[HSEsol] tetragonal Na₅LaW₄O₁₆ (I4₁/a), Mg_Na (6-fold site), on 1 of 10 sublattice sites: theoretical largest spacing between adjacent energy levels near the Fermi level = 4.040 eV, theoretical E_LUMO − E_HOMO = 1.638 eV, total spin magnetic moment of the cell = 1 μB, highest spin magnetic moment among all atomic sites = 0.405 μB
[r2SCANh] Hf2VSnS8 (P2/m), neutral Hf vacancy, 36-atom cell: theoretical largest spacing between adjacent energy levels near the Fermi level = 0.622 eV, total spin magnetic moment of the cell = 1 μB, highest spin magnetic moment among all atomic sites = 0.293 μB
[hybrid DFT (HSE06)] CdSn2O2Br2, N substituting for O in a sheet, 16.7% N: theoretical largest spacing between adjacent energy levels near the Fermi level = 2.194 eV, theoretical E_LUMO − E_HOMO = 0.854 eV, total spin magnetic moment of the cell = 1 μB, highest spin magnetic moment among all atomic sites = 0.269 μB
[hybrid DFT (HSE06)] cubic GdNiSb (F4̄3m), Hf_Gd, on 1 of 8 sublattice sites: theoretical largest spacing between adjacent energy levels near the Fermi level = 0.228 eV, theoretical E_LUMO − E_HOMO = 0.000 eV, highest spin magnetic moment among all atomic sites = 6.921 μB
[DFT (r2SCAN)] Engel's salt (KMgH₉C₂O₁₀): theoretical largest spacing between adjacent energy levels near the Fermi level = 5.859 eV, theoretical E_LUMO − E_HOMO = 5.859 eV
[hybrid DFT (HSE06)] monoclinic tritin tetroxide (Sn₃O₄) (P2₁/c): theoretical largest spacing between adjacent energy levels near the Fermi level = 2.483 eV, theoretical E_LUMO − E_HOMO = 2.483 eV; vs experimental value: Sn3O4 (P21/c): band gap = 2.46 eV (powder, nanostructure, UV-vis diffuse reflectance)
[TPSS] stannite copper zinc germanium sulfide, Pb_Cu, on 1 of 8 sublattice sites: theoretical largest spacing between adjacent energy levels near the Fermi level = 0.391 eV, theoretical E_LUMO − E_HOMO = 0.000 eV; vs experimental value: undoped Cu2ZnGeS4 (stannite, I-42m): band gap = 2.25 eV (300 K, direct)
[MN15-L] bridgmanite (magnesium metasilicate), As_O (4-fold site), on 1 of 24 sublattice sites (remark: doubtful): theoretical largest spacing between adjacent energy levels near the Fermi level = 2.124 eV; vs experimental value: undoped MgSiO3 (enstatite, Pbca): band gap = 8.8 eV (300 K, normal-incidence specular reflectance)
[TPSSh] monoclinic Rb₃KZn₂Sn₂ (Pm): theoretical largest spacing between adjacent energy levels near the Fermi level = 0.922 eV, theoretical E_LUMO − E_HOMO = 0.922 eV
[SCAN+rVV10] LN-type zinc metatitanate: theoretical largest spacing between adjacent energy levels near the Fermi level = 3.368 eV, theoretical E_LUMO − E_HOMO = 3.368 eV; vs experimental value: ZnTiO3 (R-3): band gap = 3.1 eV
[hybrid DFT (HSE06)] monoclinic HgZn₅SeTe₅ (Cm), neutral Va_Te (site 2 of 5), 36-atom supercell: theoretical largest spacing between adjacent energy levels near the Fermi level = 1.368 eV, theoretical E_LUMO − E_HOMO = 1.368 eV
[DFT (PBEsol)] magnesium aluminate spinel (Fd3̄m), Cu_Al, on 1 of 16 sublattice sites: theoretical largest spacing between adjacent energy levels near the Fermi level = 3.389 eV, theoretical E_LUMO − E_HOMO = 0.924 eV
[mBEEF] cobaltite (cobalt sulfarsenide): theoretical largest spacing between adjacent energy levels near the Fermi level = 1.199 eV, theoretical E_LUMO − E_HOMO = 1.199 eV; vs experimental value: band gap = 0.75 eV (cobaltite, 298 K)
[hybrid DFT (HSE06)] triclinic Pb₄S₂SeTe (P1̄), neutral Liᵢ, 32-atom supercell: theoretical largest spacing between adjacent energy levels near the Fermi level = 0.833 eV, theoretical E_LUMO − E_HOMO = 0.000 eV
[hybrid DFT (HSE06)] K2CaSnO4 (P2/m), neutral K vacancy (site 1 of 2), 32-atom cell: theoretical largest spacing between adjacent energy levels near the Fermi level = 3.365 eV, theoretical E_LUMO − E_HOMO = 0.000 eV, total spin magnetic moment of the cell = 1 μB, highest spin magnetic moment among all atomic sites = 0.119 μB
[DFT (r2SCAN)] monoclinic Zn₃Mo₂O₉ (P2₁/m), Ir_Zn (site 2 of 3), on 1 of 6 sublattice sites: theoretical largest spacing between adjacent energy levels near the Fermi level = 1.333 eV, theoretical E_LUMO − E_HOMO = 1.333 eV
[HISS] baddeleyite (zirconium dioxide), Ru_Zr, with 25% ruthenium: theoretical largest spacing between adjacent energy levels near the Fermi level = 2.890 eV, theoretical E_LUMO − E_HOMO = 2.890 eV, total spin magnetic moment of the cell = 2 μB, highest spin magnetic moment among all atomic sites = 1.352 μB; vs experimental value: undoped ZrO2 (P21/c): band gap = 5.3 eV
[r2SCAN+rVV10] karrooite (magnesium dititanate), C_O (next to 2 Mg and 2 Ti), on 1 of 30 sublattice sites: theoretical largest spacing between adjacent energy levels near the Fermi level = 1.147 eV, theoretical E_LUMO − E_HOMO = 1.147 eV; vs experimental value: undoped MgTi2O5 (pseudobrookite, Cmcm): band gap = 3.4 eV
[hybrid DFT (HSE06)] rhombohedral CdZn₃Te₄ (R3m), In_Cd, on 1 of 4 sublattice sites: theoretical largest spacing between adjacent energy levels near the Fermi level = 1.367 eV, theoretical E_LUMO − E_HOMO = 0.000 eV
[hybrid DFT (HSE06)] GaAl3P4 (Pmm2), Hg substituting for Al (site 1 of 2), 1 in 12: theoretical largest spacing between adjacent energy levels near the Fermi level = 2.070 eV, theoretical E_LUMO − E_HOMO = 0.000 eV
[hybrid DFT (HSE06)] triclinic Ga₈P₅As₃ (P1): theoretical largest spacing between adjacent energy levels near the Fermi level = 2.088 eV, theoretical E_LUMO − E_HOMO = 2.088 eV
[DD-r2SCANH] monoclinic Ba₂LuBiO₆ (C2/m): theoretical largest spacing between adjacent energy levels near the Fermi level = 4.097 eV, theoretical E_LUMO − E_HOMO = 4.097 eV
[DFT (LDA)] monoclinic AlB₂N₃ (Pm): theoretical largest spacing between adjacent energy levels near the Fermi level = 3.175 eV, theoretical E_LUMO − E_HOMO = 3.175 eV
[hybrid DFT (HSE06)] kyanite (Al₂SiO₅) (P1̄), Ag_Al (site 4 of 4), on 1 of 8 sublattice sites: theoretical largest spacing between adjacent energy levels near the Fermi level = 3.946 eV, theoretical E_LUMO − E_HOMO = 1.679 eV, total spin magnetic moment of the cell = 2 μB, highest spin magnetic moment among all atomic sites = 0.915 μB; vs experimental value: undoped Al2SiO5 (kyanite, P-1): band gap = 9.4 eV (300 K, normal-incidence specular reflectance)